Simulation summary

RbBr3 [I4/mcm], gap: HSE06, wavelength: 589, thickness: 500 by an independent-particle absorption spectrum (r2SCAN+rVV10, shifted to HSE06's gap) -> calculated offset of the absorption edge above Eg 0.00 eV, polarization-dependent absorption edge shift 2.07 eV, α(589 nm) 0.00 per μm, theoretical maximum solar cell efficiency for a film 500 nm thick 4.9 %, optical constant n at 589 nm 2.60, birefringence at 589 nm 1.338
Mg2CoH5 [I4mm], gap: HSE06, wavelength: 589, thickness: 500 by an independent-particle absorption spectrum (r2SCAN+rVV10, shifted to HSE06's gap) -> calculated offset of the absorption edge above Eg 1.63 eV, polarization-dependent absorption edge shift 0.07 eV, α(589 nm) 0.00 per μm, theoretical maximum solar cell efficiency for a film 500 nm thick 2.8 %, optical constant n at 589 nm 2.68, birefringence at 589 nm 0.499
VCuCs2S4 [Fddd], gap: HSE06, wavelength: 589, thickness: 500 by an independent-particle absorption spectrum (r2SCAN+rVV10, shifted to HSE06's gap) -> calculated offset of the absorption edge above Eg 0.37 eV, polarization-dependent absorption edge shift 0.13 eV, α(589 nm) 0.00 per μm, theoretical maximum solar cell efficiency for a film 500 nm thick 7.9 %, optical constant n at 589 nm 2.42, birefringence at 589 nm 0.357
WSb2O6 [Fmm2], gap: HSE06, wavelength: 589, thickness: 500 by an independent-particle absorption spectrum (r2SCAN+D4, shifted to HSE06's gap) -> calculated offset of the absorption edge above Eg 0.95 eV, polarization-dependent absorption edge shift 0.14 eV, α(589 nm) 0.00 per μm, theoretical maximum solar cell efficiency for a film 500 nm thick 0.7 %, optical constant n at 589 nm 2.33, birefringence at 589 nm 0.093; vs observed: WSb2O6 (tungstibite, P21212): refractive index 2.58 (single crystal, at 589 nm, greatest principal value)
LuLiGe2O6 [P-31c], gap: HSE06, wavelength: 589, thickness: 500 by an independent-particle absorption spectrum (r2SCAN, shifted to HSE06's gap) -> calculated offset of the absorption edge above Eg 0.22 eV, polarization-dependent absorption edge shift 0.03 eV, α(589 nm) 0.00 per μm, theoretical maximum solar cell efficiency for a film 500 nm thick 0.0 %, optical constant n at 589 nm 1.90, birefringence at 589 nm 0.025
Al4BaTe7 [Pmn21], gap: HSE06, wavelength: 450, thickness: 500 by an independent-particle absorption spectrum (r2SCAN+rVV10, shifted to HSE06's gap) -> calculated offset of the absorption edge above Eg 0.43 eV, optical constant n at 450 nm 3.25, birefringence at 450 nm 0.144
Ba3Ho4O9 [R32], gap: HSE06, wavelength: 589, thickness: 500 by an independent-particle absorption spectrum (PBEsol, shifted to HSE06's gap) (remark: 4f levels left out) -> calculated offset of the absorption edge above Eg 0.13 eV, optical constant n at 589 nm 2.03, birefringence at 589 nm 0.031
cubic Ca2Si, gap: HSE06, wavelength: 589, thickness: 500 by an independent-particle absorption spectrum (r2SCAN, shifted to HSE06's gap) -> calculated offset of the absorption edge above Eg 0.04 eV, optical constant n at 589 nm 2.95, birefringence at 589 nm 0.000; vs observed: Ca2Si (Pnma): refractive index 3.53 (film, transmission and reflection spectra)
FeSr2H6 [Fm-3m], gap: G0W0, wavelength: 589, thickness: 500 by an independent-particle absorption spectrum (r2SCAN, shifted to G0W0's gap) -> calculated offset of the absorption edge above Eg 0.46 eV, polarization-dependent absorption edge shift 0.00 eV
Hg3Cs2Te4 [Pbcn], gap: HSE06, wavelength: 589, thickness: 500 by an independent-particle absorption spectrum (r2SCAN, shifted to HSE06's gap) -> calculated offset of the absorption edge above Eg 0.06 eV, optical constant n at 589 nm 3.39, birefringence at 589 nm 0.353
IrMg2H5 [Cmcm], gap: HSE06, wavelength: 589, thickness: 500 by an independent-particle absorption spectrum (r2SCAN+rVV10, shifted to HSE06's gap) -> calculated offset of the absorption edge above Eg 1.71 eV, polarization-dependent absorption edge shift 1.51 eV, α(589 nm) 0.64 per μm, theoretical maximum solar cell efficiency for a film 500 nm thick 13.0 %, optical constant n at 589 nm 2.57, birefringence at 589 nm 0.344
HfO2 [Pca21], gap: HSE06, wavelength: 589, thickness: 500 by an independent-particle absorption spectrum (r2SCAN, shifted to HSE06's gap) -> calculated offset of the absorption edge above Eg 0.33 eV, polarization-dependent absorption edge shift 0.12 eV, α(589 nm) 0.00 per μm, theoretical maximum solar cell efficiency for a film 500 nm thick 0.0 %, optical constant n at 589 nm 2.12, birefringence at 589 nm 0.049; vs observed: HfO2 (phase not stated): refractive index 1.95 (infrared)
ZrSrF6 [Cmme], gap: HSE06, wavelength: 589, thickness: 500 by an independent-particle absorption spectrum (r2SCAN, shifted to HSE06's gap) -> calculated offset of the absorption edge above Eg 0.16 eV, polarization-dependent absorption edge shift 0.19 eV, α(589 nm) 0.00 per μm, theoretical maximum solar cell efficiency for a film 500 nm thick 0.0 %, optical constant n at 589 nm 1.54, birefringence at 589 nm 0.021
Cs2AlH6B [Cmcm], gap: HSE06, wavelength: 589, thickness: 500 by an independent-particle absorption spectrum (r2SCAN, shifted to HSE06's gap) -> calculated offset of the absorption edge above Eg 0.00 eV, polarization-dependent absorption edge shift 2.26 eV, α(589 nm) 7.03 per μm, theoretical maximum solar cell efficiency for a film 500 nm thick 33.3 %, optical constant n at 589 nm 1.79, birefringence at 589 nm 0.076
In2Li2GeSe6 [Cc], gap: G0W0, wavelength: 589, thickness: 500 by an independent-particle absorption spectrum (r2SCAN+rVV10, shifted to G0W0's gap) -> calculated offset of the absorption edge above Eg 0.54 eV, optical constant n at 589 nm 2.49, birefringence at 589 nm 0.067
RhLaO3 [Pnma], gap: HSE06, wavelength: 589, thickness: 500 by an independent-particle absorption spectrum (r2SCAN, shifted to HSE06's gap) -> calculated offset of the absorption edge above Eg 0.20 eV, optical constant n at 589 nm 3.13, birefringence at 589 nm 0.125